First-principles data

| formula | space group | case | method | result | measured |
|---|---|---|---|---|---|
| CoPdNi2 | R-3m | - | SevenNet-l3i5 (machine-learned potential) | single-crystal elastic constant C44 70.34 GPa; Poisson's ratio (Voigt–Reuss–Hill average) 0.365; longitudinal wave speed cL in a polycrystal 6.293 km s⁻¹; transverse wave speed cT in a polycrystalline solid 2.902 km s⁻¹; ΘD (elastic) 424.3 K | - |
| BaSrMg2P2H2 | P3m1 | 1 + 1 superlattice | PET-OMat-S (machine-learned potential) | single-crystal elastic constant C44 36.20 GPa; Poisson's ratio (Voigt–Reuss–Hill average) 0.219; longitudinal wave speed cL in a polycrystal 4.680 km s⁻¹; transverse wave speed cT in a polycrystalline solid 2.807 km s⁻¹; ΘD (elastic) 338.4 K | - |
| MnWP2 | P63/mmc | - | PET-OMat-S (machine-learned potential) | single-crystal elastic constant C44 176.8 GPa; highest Γ-point phonon frequency of the simulation cell 413.5 cm-1; Poisson's ratio (Voigt–Reuss–Hill average) 0.224; longitudinal wave speed cL in a polycrystal 5.871 km s⁻¹; transverse wave speed cT in a polycrystalline solid 3.503 km s⁻¹; ΘD (elastic) 483.2 K | - |
| wurtzite GaP | P63mc | - | GFN1-xTB (tight binding) | single-crystal elastic constant C44 32.16 GPa; Poisson's ratio (Voigt–Reuss–Hill average) 0.262; hardness (Vickers, empirical estimate) 5.910 GPa; longitudinal wave speed cL in a polycrystal 5.717 km s⁻¹; transverse wave speed cT in a polycrystalline solid 3.248 km s⁻¹; ΘD (elastic) 380.6 K | GaP (F-43m): Poisson's ratio = 0.31 (single crystal), Knoop hardness = 9.45 GPa (25 g load, varies by ±1550 MPa with indenter orientation), longitudinal speed of sound = 6.33 km/s, transverse speed of sound = 3.75 km/s; GaP (cubic, F-43m): Debye temperature = 445 K (300 K) |
| HfZrNi2Au2Al2 | P-3m1 | 2 + 2 superlattice | PET-OMat-S (machine-learned potential) | single-crystal elastic constant C44 58.50 GPa; Poisson's ratio (Voigt–Reuss–Hill average) 0.323; longitudinal wave speed cL in a polycrystal 4.543 km s⁻¹; transverse wave speed cT in a polycrystalline solid 2.325 km s⁻¹; ΘD (elastic) 303.8 K | - |
| Pt4Ag2InGa | P4/mmm | 1 + 1 superlattice | MACE-MPA-0 (machine-learned potential) | single-crystal elastic constant C44 57.28 GPa; Poisson's ratio (Voigt–Reuss–Hill average) 0.366; longitudinal wave speed cL in a polycrystal 3.669 km s⁻¹; transverse wave speed cT in a polycrystalline solid 1.686 km s⁻¹; ΘD (elastic) 222.2 K | - |
| MoSi2-type Au2Al | - | - | PET-OMat-S (machine-learned potential) | single-crystal elastic constant C44 38.50 GPa; Poisson's ratio (Voigt–Reuss–Hill average) 0.404; longitudinal wave speed cL in a polycrystal 3.391 km s⁻¹; transverse wave speed cT in a polycrystalline solid 1.363 km s⁻¹; ΘD (elastic) 179.6 K | - |
| In2BPBi2 | I-4m2 | - | PET-OMAD-S (machine-learned potential) | single-crystal elastic constant C44 27.61 GPa; highest Γ-point phonon frequency of the simulation cell 434.9 cm-1; Poisson's ratio (Voigt–Reuss–Hill average) 0.342; longitudinal wave speed cL in a polycrystal 3.368 km s⁻¹; transverse wave speed cT in a polycrystalline solid 1.652 km s⁻¹; ΘD (elastic) 183.3 K | - |
| Co2ZrGe2 | I4/mmm | - | MACE-MPA-0 (machine-learned potential) | single-crystal elastic constant C44 84.95 GPa; highest Γ-point phonon frequency of the simulation cell 293.8 cm-1; Poisson's ratio (Voigt–Reuss–Hill average) 0.318; longitudinal wave speed cL in a polycrystal 5.857 km s⁻¹; transverse wave speed cT in a polycrystalline solid 3.026 km s⁻¹; ΘD (elastic) 412.1 K | - |
| TiCuAu | P6/mmm | 1 + 1 superlattice | PET-OMat-S (machine-learned potential) | single-crystal elastic constant C44 22.90 GPa; Poisson's ratio (Voigt–Reuss–Hill average) 0.359; longitudinal wave speed cL in a polycrystal 4.172 km s⁻¹; transverse wave speed cT in a polycrystalline solid 1.958 km s⁻¹; ΘD (elastic) 263.1 K | - |
| AgGaS2 | P-4m2 | - | optPBE-vdW | single-crystal elastic constant C44 22.33 GPa; Poisson's ratio (Voigt–Reuss–Hill average) 0.354; longitudinal wave speed cL in a polycrystal 4.345 km s⁻¹; transverse wave speed cT in a polycrystalline solid 2.068 km s⁻¹; ΘD (elastic) 245.9 K | AgGaS2 (I-42d): Poisson's ratio = 0.37, Debye temperature = 255 K (T → 0 K) |
| Hg3ZnSe2Te2 | P3m1 | - | Stillinger-Weber (force field) | single-crystal elastic constant C44 16.92 GPa; highest Γ-point phonon frequency of the simulation cell 286.9 cm-1; Poisson's ratio (Voigt–Reuss–Hill average) 0.338; longitudinal wave speed cL in a polycrystal 3.111 km s⁻¹; transverse wave speed cT in a polycrystalline solid 1.541 km s⁻¹; ΘD (elastic) 166.6 K | - |
| TiNbIr2SiGe | P-6m2 | 2 + 2 superlattice | PET-OMat-S (machine-learned potential) | single-crystal elastic constant C44 72.56 GPa; Poisson's ratio (Voigt–Reuss–Hill average) 0.316; longitudinal wave speed cL in a polycrystal 5.342 km s⁻¹; transverse wave speed cT in a polycrystalline solid 2.770 km s⁻¹; ΘD (elastic) 373.0 K | - |
| SrLi2O2 | I41/amd | - | MACE-MPA-0 (machine-learned potential) | single-crystal elastic constant C44 36.96 GPa; highest Γ-point phonon frequency of the simulation cell 731.9 cm-1; Poisson's ratio (Voigt–Reuss–Hill average) 0.252; longitudinal wave speed cL in a polycrystal 5.897 km s⁻¹; transverse wave speed cT in a polycrystalline solid 3.397 km s⁻¹; ΘD (elastic) 464.8 K | - |
| A-type Y2O3 | P-3m1 | - | SevenNet-0 (machine-learned potential) | single-crystal elastic constant C44 64.94 GPa; Poisson's ratio (Voigt–Reuss–Hill average) 0.379; longitudinal wave speed cL in a polycrystal 5.954 km s⁻¹; transverse wave speed cT in a polycrystalline solid 2.632 km s⁻¹; ΘD (elastic) 367.7 K | Y2O3 (Ia-3): Poisson's ratio = 0.307 (single crystal, Brillouin scattering), longitudinal speed of sound = 6.931 km/s (polycrystal, 99.7% dense, ultrasonic), transverse speed of sound = 3.712 km/s (polycrystal, 99.7% dense, ultrasonic), Debye temperature = 451 K |
| Ta2VFe | P4/mmm | - | PET-OMat-S (machine-learned potential) | single-crystal elastic constant C44 67.66 GPa; Poisson's ratio (Voigt–Reuss–Hill average) 0.347; longitudinal wave speed cL in a polycrystal 4.664 km s⁻¹; transverse wave speed cT in a polycrystalline solid 2.257 km s⁻¹; ΘD (elastic) 306.0 K | - |